Computed values

ordered Ga0.5Al0.5P0.75Sb0.25 [C2]
functional: PET-OMAD-S (machine-learned potential)
minimum optical phonon frequency ω_min at the Γ point (imaginary modes negative): 88.54 cm^-1

In2AlGa3P6 [P1]
functional: DFT (PBEsol)
minimum optical phonon frequency ω_min at the Γ point (imaginary modes negative): 64.44 cm^-1
⟨ε_∞⟩: 10.46
static refractive index n(0) averaged over directions: 3.234

GaAlS2Se [Cm], (100) biaxial strain, ε = -0.5%
functional: DFT (r2SCAN)
minimum optical phonon frequency ω_min at the Γ point (imaginary modes negative): 91.72 cm^-1
⟨ε_∞⟩: 5.308
static refractive index n(0) averaged over directions: 2.304

D019 WCo3, (10-10) biaxial strain, ε = +1.5%
functional: DFT (r2SCAN)
minimum optical phonon frequency ω_min at the Γ point (imaginary modes negative): 89.89 cm^-1

TaWMo2N4 [Pmm2]
functional: PET-MAD-S 1.6 (machine-learned potential)
minimum optical phonon frequency ω_min at the Γ point (imaginary modes negative): 98.68 cm^-1

Hf3Zr [Pmm2]
functional: DFT (PBEsol)
minimum optical phonon frequency ω_min at the Γ point (imaginary modes negative): 65.60 cm^-1
electron-phonon mass enhancement parameter λ: 0.446
mean free path of electrons at 300 K: 4.500 nm

MgAg2GeTe4 [I-42m]
functional: DFT (LDA)
minimum optical phonon frequency ω_min at the Γ point (imaginary modes negative): 23.93 cm^-1

Ca2InCuP2 [P-6m2]
functional: hybrid DFT (HSE06)
minimum optical phonon frequency ω_min at the Γ point (imaginary modes negative): -172.9 cm^-1

CsMg4Bi3 [P4/mmm]
functional: hybrid DFT (HSE06)
minimum optical phonon frequency ω_min at the Γ point (imaginary modes negative): 36.71 cm^-1

ordered Cd0.5Mg0.5Se0.25Te0.75 [Pmm2]
functional: PET-OMat-S (machine-learned potential)
minimum optical phonon frequency ω_min at the Γ point (imaginary modes negative): 34.07 cm^-1
isotropic average of the lattice thermal conductivity tensor at 300 K: 4.361 W/(m K)
isotropic average of the lattice thermal conductivity tensor at 300 K in the absence of isotopic disorder: 4.455 W/(m K)

MnSn2 [P4/mmm]
functional: hybrid DFT (HSE06)
remark: not the ground state
minimum optical phonon frequency ω_min at the Γ point (imaginary modes negative): 29.16 cm^-1

Hf2ZrIr6Pt3 [C2/m], (001) biaxial strain, ε_∥ = +1.5%, ε_⊥ = 0
functional: PET-OMat-S (machine-learned potential)
minimum optical phonon frequency ω_min at the Γ point (imaginary modes negative): 79.44 cm^-1

Na2TlInBr4 [P2/m], +3% uniaxial strain along [100]
functional: hybrid DFT (HSE06)
minimum optical phonon frequency ω_min at the Γ point (imaginary modes negative): 30.49 cm^-1

Ti3MoIr2 [Cmmm]
functional: HISS
minimum optical phonon frequency ω_min at the Γ point (imaginary modes negative): 124.5 cm^-1

delafossite CuAlO2 [R-3m], +1.6% uniaxial strain along [11-20]
functional: DFT (r2SCAN)
minimum optical phonon frequency ω_min at the Γ point (imaginary modes negative): 158.0 cm^-1
⟨ε_∞⟩: 5.213
static refractive index n(0) averaged over directions: 2.283
experiment: unstrained CuAlO2 (R-3m): electronic permittivity = 5.1 (single crystal, in the basal plane, fit to refractive-index dispersion from interference fringes)

TiCrN [P4/nmm]
functional: DFT (PBEsol)
minimum optical phonon frequency ω_min at the Γ point (imaginary modes negative): 192.3 cm^-1